Calculated properties

## Zr2CS MAX phase, (11-20) surface, 6.8 Å thick layer
LDA results
E_vac − E_F: 3.71 eV

## TiNbSi2 in Immm, (100) surface, 7.1 Å film
PBEsol results
E_vac − E_F: 3.76 eV

## BiSbTe3, Sn substituting for Bi in a sheet, 1 in 4
HSEsol results
remark: doubtful
E_vac − E_F: 5.33 eV

## Al2InN3 in P-3m1, (10-10) surface, 7.9 Å film
PBE+D3(BJ) results
E_vac − E_F: 4.58 eV

## Ta3Ti in Fm-3m, #225, (1 1 0) surface, 7.0 Å thick layer
r²SCAN results
E_vac − E_F: 4.83 eV

## ordered Ta0.25Nb0.75O2 in Cmmm, #65, (1 0 0) surface, 6.9 Å thick layer
PBEsol results
E_vac − E_F: 4.01 eV

## NbMo5 in Cmmm, #65, (0 1 0) surface, 13.3 Å thick layer
PBE results
E_vac − E_F: 4.20 eV

## Zr2Ta3 in R-3m, #166, (0001) surface, 14.6 Å thick layer
RPBE results
E_vac − E_F: 2.93 eV

## MoFeAl in I4mm, #107, (1 0 0) surface, 5.7 Å thick layer
RPBE results
remark: doubtful
E_vac − E_F: 4.08 eV

## TaAsP in C2/m, #12, (1 0 0) surface, 12.1 Å thick layer
r²SCAN results
E_vac − E_F: 4.76 eV

## Ca3Hg2, (100)-cut slab, thickness ≈ 8 Å, Mg substituted for the outermost Hg
PBE results
E_vac − E_F: 3.03 eV

## β-MoB2, (11-20) surface, 4.5 Å thick layer
r²SCAN results
E_vac − E_F: 4.92 eV

## Cu3Al2 in C2/m, #12, (1 0 0) surface, 10.6 Å thick layer
PBE results
E_vac − E_F: 4.44 eV

## TaNbC2 in P-6m2, (11-20) surface, 9.2 Å film
PBEsol results
E_vac − E_F: 4.16 eV

## trigonal Te in P3121, #152, (10-11) surface, 9.6 Å thick layer
PBEsol results
E_vac − E_F: 4.38 eV
observed: Te (P3121): work function = 4.95 eV

## B2 CoAl, (1 1 0) surface, 18.1 Å thick layer
r²SCAN results
E_vac − E_F: 4.91 eV

## Ru2Al3 in I4/mmm, #139, (0 0 1) surface, 7.1 Å thick layer
LDA results
remark: doubtful: the k-mesh, or the interpolation on it, may be too coarse
E_vac − E_F: 3.51 eV

## CoNi2Si6 in Immm, #71, (1 0 0) surface, 3.8 Å thick layer
LDA results
E_vac − E_F: 4.73 eV

## Co2NiSi6 in Immm, #71, (1 0 0) surface, 5.7 Å thick layer
PBEsol results
E_vac − E_F: 4.95 eV

## NbWGe2Si2 in Cm, #8, (0 1 0) surface, 8.2 Å thick layer
r2SCAN+rVV10 results
E_vac − E_F: 4.76 eV

## VTiO4 in Cmmm, (100) surface, 6.5 Å film
LDA results
remark: doubtful
E_vac − E_F: 5.99 eV

## TiCoCu2 in Pmmm, (110) surface, 6.5 Å film
PBE results
E_vac − E_F: 4.43 eV

## Cd in I4/mmm, (001) surface, 13.0 Å film
PBEsol results
E_vac − E_F: 3.82 eV
observed: Cd (P63/mmc): work function = 4.1 eV (average value)

## MoReS4 in C2/m, #12, 2D sheet, N = 2 layers
PBE+D3(BJ) results
E_vac − E_F: 4.36 eV

## PtNiCuAl3 in P4mm, #99, (1 1 0) surface, 8.4 Å thick layer
PBEsol results
E_vac − E_F: 4.73 eV

## LiCu2Cd in P63/mmc, #194, (10-10) surface, 11.0 Å thick layer
PBEsol results
E_vac − E_F: 4.18 eV

## TiAl2, (001)-cut slab, thickness ≈ 12 Å, Ga substituted for the outermost Al
LDA results
E_vac − E_F: 4.43 eV

## Ta2PdSe6 in C2/m, #12, 2D sheet, 1-layer
PBE+D3(BJ) results
E_vac − E_F: 5.11 eV

## NbAs in I41md, #109, (1 0 0) surface, 5.2 Å thick layer
SCAN results
E_vac − E_F: 4.49 eV

## MnZnTe2 in Pnnm, (001) surface, 6.3 Å film
LDA results
E_vac − E_F: 4.82 eV

## NiCuAl2 in P4/mmm, (110) surface, 10.2 Å film
r²SCAN results
E_vac − E_F: 4.72 eV

## Nb2Cr2CN in P4mm, #99, (1 1 0) surface, 6.4 Å thick layer
r²SCAN results
E_vac − E_F: 3.99 eV